## ZrNi2Sn (space group P63/mmc)
MACE-MPA-0 (machine-learned potential) results
mean atomic volume: 16 Å3/atom
measured: ZrNi2Sn (Fm-3m): volume = 15.38 Å³/atom (diffraction)

## LaLuO₃ (space group #31)
r²SCAN results
mean atomic volume: 14 Å3/atom

## BaCa₂La₄O₁₀Sr (space group #97)
SevenNet-l3i5+D3(BJ) (machine-learned potential) results
mean atomic volume: 16 Å3/atom

## Ba₃H₄N₄Sr (space group #44)
PBEsol results
mean atomic volume: 17 Å3/atom

## Al₂BaO₇Sb₂ (space group #155), -1.2% axial strain in the [112̄0] direction
PBEsol results
mean atomic volume: 17 Å3/atom

## MgO₂Zn (space group #160)
vdW-DF results
mean atomic volume: 13 Å3/atom

## Ga₂Ta₃Zr (space group #42)
PET-OMat-S (machine-learned potential) results
mean atomic volume: 18 Å3/atom

## H₆LaRh (space group #166)
HSE06 results
mean atomic volume: 9 Å3/atom

## Be₅Cu (space group #216)
TPSS results
mean atomic volume: 8 Å3/atom

## Au₂Ga₂LaZn (space group #164)
OFR2 results
mean atomic volume: 19 Å3/atom

## N₆Ti₂VZr₃ (space group #164)
PET-OMat-S (machine-learned potential) results
mean atomic volume: 11 Å3/atom

## Ni2In3 (space group P-3m1), -0.8% uniaxial strain along [11-20]
MACE-MPA-0 (machine-learned potential) results
mean atomic volume: 18 Å3/atom
measured: unstrained Ni2In3 (P-3m1): volume = 17.65 Å³/atom (diffraction)

## GdVO4 (space group P4/nbm), -2% uniaxial strain along [110]
r²SCAN results
mean atomic volume: 12 Å3/atom
measured: unstrained GdVO4 (I41/amd): volume = 13.86 Å³/atom (293 K, diffraction)

## RbLiH2I4 (space group I222)
MACE-MPA-0 (machine-learned potential) results
mean atomic volume: 36 Å3/atom

## A15 CoV₃
LAK results
mean atomic volume: 13 Å3/atom

## B₂Co₂Hf (space group #139)
LDA results
mean atomic volume: 10 Å3/atom